{"compound": "HfSn3O5", "space_group": "I4mm", "method": "r2SCAN+rVV10", "cell volume per atom [Å³/atom]": 16}
{"compound": "Ni2MoS5", "space_group": "Pm", "method": "r2SCAN+rVV10", "cell volume per atom [Å³/atom]": 19}
{"compound": "Ti6Cr6SnGe5", "space_group": "P-6", "method": "r2SCAN", "cell volume per atom [Å³/atom]": 16}
{"compound": "Cu2Sn2O5", "space_group": "P1", "method": "r2SCAN+rVV10", "cell volume per atom [Å³/atom]": 12}
{"compound": "Y7Zn2H10", "space_group": "I4/mmm", "method": "r2SCAN", "cell volume per atom [Å³/atom]": 14}
{"compound": "Sc4InN5", "space_group": "P3m1", "method": "r2SCAN", "cell volume per atom [Å³/atom]": 12}
{"compound": "Ta3Mn3C", "space_group": "P4/mmm", "method": "r2SCAN", "cell volume per atom [Å³/atom]": 13}
{"compound": "FeAlSb", "space_group": "P4mm", "method": "r2SCAN+rVV10", "cell volume per atom [Å³/atom]": 18}
{"compound": "B3NO6", "space_group": "P1", "method": "r2SCAN", "cell volume per atom [Å³/atom]": 12}
{"compound": "LaRu2", "space_group": "P63/mmc", "method": "r2SCAN", "cell volume per atom [Å³/atom]": 19, "experiment": "LaRu2 (Fd-3m): volume 19.05 Å³/atom (diffraction)"}
{"compound": "RbIn3Al4Se8", "space_group": "P1", "method": "r2SCAN+rVV10", "cell volume per atom [Å³/atom]": 27}
{"compound": "HoB3O6", "space_group": "R-3", "method": "r2SCAN+rVV10", "cell volume per atom [Å³/atom]": 11}